Calculated properties

Q: What does WC give for SrLi4Se2I2 (P4/mmm, No. 123) (shear strain of +4.5% between the [001] and [100] directions)?
A: The calculated energy band gap is 2.05 eV.

Q: What does r2SCAN+rVV10 give for GaTi6Sb (P-6m2, No. 187) (external pressure of 7.5 GPa)?
A: The electronic DOS in a window of about ±0.2 eV centered on the Fermi energy is 0.892 states/eV per atom.

Task: estimate the PBEsol result for Cd3SeTe2 (Imm2, No. 44) (+1.5% biaxial strain parallel to (010), zero out-of-plane strain).
Answer: calculated energy band gap 0.45 eV

Task: estimate the LDA result for Mn3CuAs2 (P4mm) (+3.6% uniaxial strain along [110]).
Answer: electronic DOS in a window of about ±0.2 eV centered on the Fermi energy 0.667 states/eV per atom, electron spin polarization in an energy window around E_F -34.24 % and maximum local spin moment 3.447 Bohr magnetons

Q: What does revPBE give for Pb2SeTe (P-6m2) (at 8 GPa)?
A: The calculated energy band gap is 0.33 eV.
Measurements on PbSe0.5Te0.5 (alloy, Fm-3m) at ambient pressure find a band gap of 0.3 eV (300 K, optical gap).

Q: What does PBE give for cubic Rb2Se (+2.4% (110) biaxial strain)?
A: The calculated minimum direct energy gap is 1.948 eV.

Task: estimate the PBEsol result for thiogallate-type Al2CdS4 (external pressure of 2 GPa).
Answer: lattice parameter a 5.438 angstrom, unit-cell parameter c 10.01 angstrom, density ρ 3.305 g/cm^3, average nearest-neighbor distance ⟨d_NN⟩ 2.286 angstrom, min. S–1NN distance 2.250 angstrom and maximum first-shell bond length around sulfur 2.501 angstrom
In the lab, Al2CdS4 (I-4) at ambient pressure shows a = 5.552, c = 10.103 Å (diffraction). In the lab, Al2CdS4 (thiogallate, I-4) at ambient pressure shows a density of 3.06 g/cm³.

Q: What does PBE give for CuTa2 (P4/mmm, No. 123)?
A: The electronic DOS in a window of about ±0.2 eV centered on the Fermi energy is 0.634 states/eV per atom and the mean magnitude of the group velocity on the Fermi surface is 4.451 10⁵ m/s.

Q: What does PET-OMAD-S (machine-learned potential) give for wurtzite ZnSe (P63mc)?
A: The modulus of rigidity (Hill average) is 29.04 GPa, the polycrystalline Young's modulus (Hill) is 75.71 GPa, the C11 is 106.1 GPa, the C12 is 49.12 GPa, the C13 is 36.73 GPa and the C33 is 120.3 GPa.
In the lab, ZnSe (F-43m) shows a shear modulus of 29.1 GPa and a Young's modulus of 75.4 GPa (polycrystal, ultrasonic pulse-echo overlap).

Q: What does PBE give for pyrochlore Cd2Sb2O7 (-1% (001) biaxial strain)?
A: The E_strained − E_unstrained is 2.461 meV atom⁻¹ and the average in-plane stress (tensile positive) is -2.881 GPa.

Q: What does LDA give for ordered In0.5Ga0.5Se (R3m, No. 160) ([1-100] axis strained by +4.5%, remaining dimensions unchanged)?
A: The wavenumber of the lowest-lying optical phonon at the Brillouin zone centre (negative if imaginary) is 45.46 1/cm.

Task: estimate the PBEsol result for NbAlCr2Se6 (R3, No. 146) (+0.75% (0001) biaxial strain).
Answer: calculated energy band gap 0.00 eV

Q: What does PBEsol give for L1₁-ordered CuPt?
A: The cell volume per atom is 13.5 Å^3/atom.

Q: What does HSE06 give for a 2D slab of ordered W0.5Mo0.5S2?
A: The calculated minimum direct energy gap is 2.438 eV.

Task: estimate the r²SCAN result for Sn4CuAu3 (P2/m, No. 10) (-2.4% (010) biaxial strain).
Answer: electronic DOS in a window of about ±0.2 eV centered on the Fermi energy 0.313 states/eV per atom and average in-plane stress (tensile positive) -3.112 GPa

Q: What does MS2 give for GeBi4Te7 (P-3m1, No. 164) (-1.5% uniaxial deformation along [0001])?
A: The calculated energy band gap is 0.39 eV.
As measured, unstrained GeBi4Te7 (P-3m1) has a band gap of 0.22 eV (0 K, intrinsic conductivity against temperature).

Task: estimate the WC result for β-quartz SiO2.
Answer: cell volume per atom 13.9 Å^3/atom
When SiO2 (P6222) is measured, the volume is 13.23 Å³/atom (diffraction).

Task: estimate the PBEsol result for a 2D slab of BiSbTe3 (+1.5% equibiaxial in-plane strain).
Answer: E_vac − E_CBM 4.63 eV

Q: What does PBEsol give for MoTaN2 (P4/mmm, No. 123)?
A: The electronic DOS in a window of about ±0.2 eV centered on the Fermi energy is 0.565 states/eV per atom.

Task: estimate the LDA result for FeNiB (Fmmm) (-3% biaxial strain in the (010) plane, other dimensions held).
Answer: magnetization M 0.60 Bohr magnetons per atom

Task: estimate the PBE result for Ni2Co3Si10 (C2/m, No. 12) ([010] axis strained by +3%, remaining dimensions unchanged) (remark: doubtful).
Answer: E_strained − E_unstrained 9.619 meV atom⁻¹

Q: What does SevenNet-0+D3(BJ) (machine-learned potential) give for SnTiS4 (P-3m1, No. 164) (+1.6% (0001) biaxial strain)?
A: The wavenumber of the lowest-lying optical phonon at the Brillouin zone centre (negative if imaginary) is 28.05 1/cm.

Task: estimate the r²SCAN result for NbVO4 (Cmmm) (+2.25% uniaxial strain along [001], other dimensions held).
Answer: magnetization M 0.33 Bohr magnetons per atom

Task: estimate the r²SCAN result for galena (PbS) (Fm-3m, No. 225).
Answer: calculated energy band gap 0.70 eV
Experiment gives it a band gap of 0.42 eV (NaCl type).